Computed values

DFT-LDA gives orthorhombic Ga2Cs2Br3Cl3 (space group Fmm2) a calculated band gap of 0.73 eV. PBE0+D3(BJ) predicts that cubic Al4Y3LaO12 (space group Im-3m) has a calculated band gap of 5.21 eV. HSE06 hybrid DFT predicts that a 2D sheet of orthorhombic ordered W0.25Mo0.75O3 (space group Amm2) (2 layers) has a calculated band gap of 0.77 eV. RPBE gives ringwoodite (Mg2SiO4) a calculated band gap of 5.22 eV. In the lab, Mg2SiO4 (forsterite, Pnma) shows a band gap of 8.8 eV (298 K, approximate value). HSE06@PBE gives wurtzite ZnSe (space group P63mc) a calculated band gap of 2.40 eV. As measured, it has a band gap of 2.8 eV (wurtzite). HSE06@PBE gives the (0 1 0) orthorhombic ordered Mg0.5Zn0.5O surface (space group Pmc21) (11.4 Å film) a calculated band gap of 3.75 eV. In the lab, Mg0.5Zn0.5O (alloy) shows a band gap of 4.5 eV (film). HSE06 hybrid DFT gives rhombohedral ordered Cs1.5Rb0.5O (space group R-3m) a calculated band gap of 1.68 eV. HSE06@PBE predicts that the (11-20) surface of InY2AlN4 (space group P3m1) (3.6 Å film) has a calculated band gap of 2.41 eV. HSE06@PBE predicts that a 2D sheet of orthorhombic ordered W0.5Mo0.5Te2 (space group Pmmn) (1 layer) has a calculated band gap of 1.60 eV. DFT (PBEsol) gives the (0 1 0) orthorhombic Ta2O5 surface (space group Cmmm) (13.1 Å film) a calculated band gap of 0.70 eV. In experiments on bulk Ta2O5 (Amm2), the band gap is 4.0 eV (powder, diffuse reflectance). PBE0@PBE predicts that orthorhombic ordered Ge0.5Si0.5O2 (space group Cmmm) has a calculated band gap of 5.80 eV. DFT-LDA gives a sheet of 3R-WS2 (space group R3m) (3 layers) a calculated band gap of 1.07 eV. Measurements on WS2 (R3m) find an optical gap of 1.95 eV (film, 1 layer, 295 K, micro-photoluminescence peak).